With PBE, we obtain for the FeYAsS(1 0 0) surface (space group #129) (8.9 Å thick film) a density of states within about 0.2 eV of the Fermi energy of 0.444 states/eV per atom, a DOS spin polarization near E_F of -35.19 % and a largest local spin magnetic moment μ_spin of 2.112 μ_B.

With PBEsol+U, we obtain for a P dopant on an O site (site 1 of 4) in Sr3Ti2SnO9 (space group #123) (1 out of 18) (remark: doubtful: the moment doesn't fit the electron count, so bands are partly filled on this k-mesh) a net spin magnetic moment per cell of 0.875 μ_B and a largest local spin magnetic moment μ_spin of 0.645 μ_B.

Calculations on PtCu4 (space group #166) with MEAM (force field) yield a volume of 12.7 A^3/atom.

With PBEsol+D3(BJ)+SOC, we obtain for Au2InGa2 (space group #194) a density of states within about 0.4 eV of the Fermi energy of 0.335 states/eV per atom.

Calculations on TlCuZrN2 (space group #115) with PBEsol yield an a-axis length of 3.799 Å and a lattice parameter c of 6.104 Å.

With PBEsol, we obtain for the (0001) surface of alpha-Ga2O3 (space group R-3c) (6.7 Å film) an electron affinity χ of 4.09 eV. Measurements on Ga2O3 (β) find an electron affinity of 4 eV (bulk).

Calculations on a sheet of In2BrI (space group Amm2) (1 layer) with HSE06@PBE (remark: doubtful) yield an electron affinity χ of 2.50 eV.

With PBEsol, we obtain for CaMnBi2 (space group #129) (remark: not the ground state) a magnetic moment of 0.90 Bohr magnetons per atom.

With LDA+SOC, we obtain for the cubic SnTe(0 0 1) surface (12.5 Å thick film) a calculated smallest valence-to-conduction band gap at the same k-point of 0.204 eV. In the lab, bulk SnTe (Fm-3m) shows a band gap of 0.18 eV.

Calculations on the CuGaAsBr(11-20) surface (space group #160) (8.1 Å thick film) with PBE yield an electron affinity χ of 3.83 eV.

Calculations on a 2D form of MoSeTe with HSE06@PBE yield a calculated max. energy gap near E_F of 1.894 eV and a calculated energy gap between occupied and unoccupied states of 1.894 eV.

With GFN1-xTB (tight binding), we obtain for an As dopant on a Se site (next to 3 Nb) in NbWSe4 (space group #187) (1 out of 16) a density of states within about 0.4 eV of the Fermi energy of 0.624 states/eV per atom.

With MACE-MPA-0 (machine-learned potential), we obtain for Al4SnSiO10 (space group #38) a volume of 10.4 A^3/atom.

Calculations on the GeNiSi(1 1 0) surface (space group #216) (5.9 Å thick film) with PBE yield a workfunction of 4.63 eV.

Calculations on the AlB2(11-20) surface (space group #191) (6.0 Å thick film) with rSCAN (remark: doubtful: it includes the strain energy of another functional's geometry) yield a specific surface energy of 2.22 J/m2.

Calculations on a 2D form of BN (space group #187) (1-layer) with rev-vdW-DF2 yield a lowest Γ-point phonon frequency excluding acoustic modes (imaginary reported as negative) of 803.9 cm⁻¹.

With PBEsol, we obtain for a 2D form of Mo3WSe6Te2 a hole effective mass (harmonic mean over directions) of 0.638 m_0 and a mixing energy relative to isostructural W2Se3Te and Mo2Se3Te sheets of -2.370 meV atom⁻¹.

With r2SCAN, we obtain for the (110) surface of CdO (space group F-43m) (10.8 Å film) a valence band maximum below the vacuum level of 5.92 eV.

With PET-OMAD-S (machine-learned potential), we obtain for the MgSn2O3(0 1 0) surface (space group #11) (8.0 Å thick film) a specific surface energy of 0.59 J/m2.

Calculations on Ta2Nb2AsP3 (space group #8) with LAK (remark: doubtful: it includes the strain energy of another functional's geometry) yield an energy relative to the composition-weighted average of Nb4AsP3 and Ta4AsP3 in their Cm forms of -1.221 meV atom⁻¹.

Calculations on the (001) surface of NiSb2 (space group Pnnm) (9.7 Å film) with PBE yield a workfunction of 4.57 eV.

With PET-OMat-S (machine-learned potential), we obtain for NaIn3 (space group #225) a formation energy of -0.10 eV per atom.

With PBE, we obtain for the wurtzite MgTe(11-20) surface (9.2 Å thick film) a specific surface energy of 0.28 J/m2.

Calculations on Nb3MoS8 (space group #8) with PBE+D3(BJ) yield a mean interlayer d-spacing of 5.866 Å.

With MEAM (force field), we obtain for the Cu3Au-type PdCu3(1 1 1) surface (6.4 Å thick film) a specific surface energy of 1.30 J/m2.

Calculations on a neutral Nb vacancy in Li2TaNbO6 (space group #146) (40-site supercell) with r2SCAN yield a net spin magnetic moment per cell of 5 μ_B and a largest local spin magnetic moment μ_spin of 0.959 μ_B.

Calculations on CaC2 (space group #139) with r2SCAN yield an a-axis length of 3.867 Å, a lattice parameter c of 6.393 Å, a mass per unit volume of 2.228 g cm⁻³, a mean nearest-neighbour distance of 1.691 Å and a min. internuclear distance of 1.252 Å. Experiment gives it a = 3.886, c = 6.401 Å (powder, diffraction) and a density of 2.21 g/cm³ (tetragonal).

Calculations on a 2D form of Ga6Te3Se2S with PBE+D3 (remark: doubtful) yield a valence band maximum below the vacuum level of 5.05 eV.

With HSE06, we obtain for the ordered MgS0.25Se0.75(11-20) surface (space group #160) (6.2 Å thick film) an electron affinity χ of 2.87 eV.

Calculations on a neutral Ge vacancy (site 2 of 3) in SnGe3Si8 (space group #156) (36-site supercell) with PBE yield a mean outward NN displacement Δr around the defect of -0.349 Å and a maximum host-atom displacement of 0.699 Å.

With PBEsol, we obtain for YBiAlGaO6 (space group R3) an electron band mass of 0.48 m_0.

With B3LYP, we obtain for V2MoO8 (space group #8) a calculated smallest valence-to-conduction band gap at the same k-point of 2.889 eV.